{"formula": "AgLiCSe3", "sg": "Cc", "xc": "hybrid DFT (HSE06)", "calculated minimum direct energy gap [eV]": 2.090}
{"formula": "Ni2Pt2GeSi3", "sg": "Pm", "xc": "MS2", "density of states within about 0.2 eV of the Fermi energy [states/eV per atom]": 0.234}
{"formula": "InAlSb2", "sg": "R3m", "case": "at 2 GPa", "xc": "DFT-PBE", "ΔV/V [%]": -4.168}
{"formula": "ZrAu2PbSe4", "sg": "Imm2", "xc": "DFT-PBE", "density [g/cm3]": 7.648, "nearest-neighbor distance averaged over all atoms [angstrom]": 2.656, "lattice parameter a [angstrom]": 5.239, "b lattice parameter [angstrom]": 5.678, "c-axis length [angstrom]": 14.72, "mean distance between the lead site and the 5 closest atoms [angstrom]": 2.961}
{"formula": "MgCdTe2", "sg": "P-4m2", "xc": "DFT-PBEsol", "volume per atom [Å³ per atom]": 33.8}
{"formula": "Sn3TiS4Te4", "sg": "C2/m", "case": "+1.8% shear strain between [100] and [010]", "xc": "LAK", "density of states within about 0.4 eV of the Fermi energy [states/eV per atom]": 0.317}
{"formula": "GeSi3", "sg": "P2/m", "xc": "GFN1-xTB (tight binding)", "remark": "without LO-TO splitting", "highest phonon wavenumber at q = 0 (without LO–TO splitting) [cm-1]": 443, "measured": "Si0.75Ge0.25 (diamond-type random alloy, Fd-3m): highest zone-centre phonon 502 cm⁻¹ (film, 300 K, Raman scattering)"}
{"formula": "MnP-type NiSi", "case": "+2.4% biaxial strain in the (001) plane, other dimensions held", "xc": "GFN1-xTB (tight binding)", "remark": "doubtful: it relaxed to a cell whose proportions differ from the given one's by over 8%", "strain energy per atom [meV atom⁻¹]": 10.45, "average in-plane stress (tensile positive) [GPa]": 4.492}
{"formula": "Heusler InMnNi2", "xc": "DFT-PBE", "net magnetic moment μ [μB/atom]": 1.06, "measured": "saturation moment per atom 1.1 μB"}
{"formula": "ordered ZnSe0.5Te0.5", "sg": "P3m1", "case": "+1% biaxial strain in the (10-10) plane", "xc": "DFT-PBE", "reciprocal of the direction-averaged inverse hole effective mass [m_e]": 0.180, "strain energy per atom [meV atom⁻¹]": 1.309, "average in-plane stress (tensile positive) [GPa]": 0.890}
{"formula": "CrGaS2Br2", "sg": "Pmm2", "xc": "rev-vdW-DF2", "lattice parameter a [angstrom]": 3.551, "b lattice parameter [angstrom]": 4.819, "c-axis length [angstrom]": 7.965, "density [g/cm3]": 4.212, "nearest-neighbor distance averaged over all atoms [angstrom]": 2.453}
{"formula": "CuAu-ordered GaAs0.5P0.5", "xc": "PBE+D3(BJ)", "volume per atom [Å³ per atom]": 21.9}
{"formula": "SnSi5Ge6", "sg": "Pm", "case": "+5.4% shear strain between [010] and [100]", "xc": "DFT (LDA)", "calculated VBM–CBM gap [eV]": 0.00}
{"formula": "ordered W0.25Mo0.75Se2", "sg": "Pmm2", "case": "+2.25% uniaxial strain along [100]", "xc": "HSE06@PBE", "calculated VBM–CBM gap [eV]": 1.27}
{"formula": "PdNiSi2", "sg": "Pmn21", "case": "-3.6% biaxial strain in the (010) plane, other dimensions held", "xc": "DFT-PBE", "density of states within about 0.2 eV of the Fermi energy [states/eV per atom]": 0.284}
{"formula": "MoPtSe3Te", "sg": "P3m1", "xc": "DFT (LDA)", "remark": "doubtful: it includes the strain energy of another functional's geometry", "E_f [eV per atom]": -0.22}